First-principles data

At the GGA-PBEsol level, elpasolite Cs₂KScCl₆ shows a formation energy of -2.17 eV/atom. At the HSE level, Cu2HgTiSSe3 (Cm) (+3% shear strain between [001] and [010]) shows a calculated lowest direct bandgap of 1.246 eV. According to LDA, ScIn3 (I4/mmm) has a mean atomic volume of 21.5 Å³ per atom. When ScIn3 (Pm-3m) is measured, the volume is 22.18 Å³/atom (diffraction). According to GGA-PBEsol, AgAuTlBiCl6 (R3) (remark: doubtful) has a harmonic average of the effective mass of holes over crystal directions of 3.800 m_0. According to BEEF-vdW, Bi1 In1 O2 Y6 (Fm3̄m, cubic) has a formation energy of -1.39 eV/atom. At the PET-MAD-S 1.6 (machine-learned potential) level, Zn6S5Se (Pmm2) shows an average κ_L at 300 K of 21.33 W/(m K) and a lattice thermal conductivity (κ_xx + κ_yy + κ_zz)/3 at 300 K with one isotope per element of 22.80 W/(m K). According to r²SCAN, Cd6 S3 Se2 Te1 (P3m1, trigonal) has a softest optical mode frequency at q = 0 (negative if unstable) of 20.42 cm⁻¹. According to GGA-PBEsol, Ni2 Si2 Zr1 (I4/mmm, tetragonal) ((001) biaxial strain, ε = +2.4%) has a softest optical mode frequency at q = 0 (negative if unstable) of 156.2 cm⁻¹.